DFT results

At the r²SCAN+SOC level, intermetallic Ba₂CaAu (Amm2, No. 38) shows a V/N of 44.4 Å³ per atom. According to DFT (r2SCAN), In6P5Sb (C222) has an electron effective mass m* of 0.06 m0. At the PET-OMat-S+D3(BJ) (machine-learned potential) level, Ba₂MgV₂O₈ (barium magnesium vanadium oxide) (R3̄m, No. 166) shows a V/N of 14.9 Å³ per atom. At the MACE-MPA-0 (machine-learned potential) level, CuRuCo4Ni4 (P2/m) shows a polycrystalline transverse sound velocity of 3.207 km/s and a Debye temperature from elastic constants of 473.2 K. At the MGGAC level, Au₂CdSiSe₂Te₂ (Fmm2, No. 42) shows an electron effective mass m* of 0.09 m0. According to DFT (r2SCAN), intermetallic InAl₅ (P4/mmm, No. 123) has a V/N of 17.6 Å³ per atom. At the r²SCAN+D3(BJ)-ATM level, K₄OBrI (I4mm, No. 107) shows an E_f of -1.70 eV/atom. According to M06-SX, Ba₂SrW₂O₉ (barium strontium tungsten oxide) (R3̄m, No. 166) has a calculated band gap of 4.71 eV. At the DFT (PBEsol) level, FrAu₂CuS₂ (francium gold copper sulfide) (C2/m, No. 12) shows a lowest optical-branch frequency at the BZ center (negative for an imaginary mode) of 38.48 1/cm, a one-third of the trace of the high-frequency dielectric tensor of 5.883 and a directionally averaged long-wavelength refractive index of 2.425. At the DFT (r2SCAN) level, La3ScO (Pm-3m) shows a calculated density of 5.888 g/cm³, an average nearest-neighbor distance of 2.775 Å, a lattice constant a of 5.126 Å and an average distance from the Sc site to its 12 nearest neighbors of 3.625 Å. According to PET-OMAD-S (machine-learned potential), SrRhAl4Si2 (P4/mmm) (remark: without LO-TO splitting) has a maximum zone-center phonon frequency (no LO-TO splitting) of 422 1/cm. According to HSEsol, intermetallic RhIr₂ (I4/mmm, No. 139) has a calculated band gap of 0.00 eV. At the DFT (LDA) level, Al₄PN₂Sb (Pm, No. 6) shows a mean density of states in a window of roughly ±0.2 eV centred on EF of 0.139 states/eV per atom. According to hybrid DFT (HSE06), LaRhTe (lanthanum rhodium telluride) (F4̄3m, No. 216) has a calculated band gap of 1.25 eV. At the rVV10 level, ZrSn2Se4Te2 (P3m1) (+0.75% biaxial strain in the (0001) plane) shows a V/N of 28.9 Å³ per atom. At the DFT (r2SCAN) level, Al2Se3 (I41md) shows a V/N of 27.9 Å³ per atom. Experiment gives Al2Se3 (Cc) a volume of 24.63 Å³/atom (diffraction).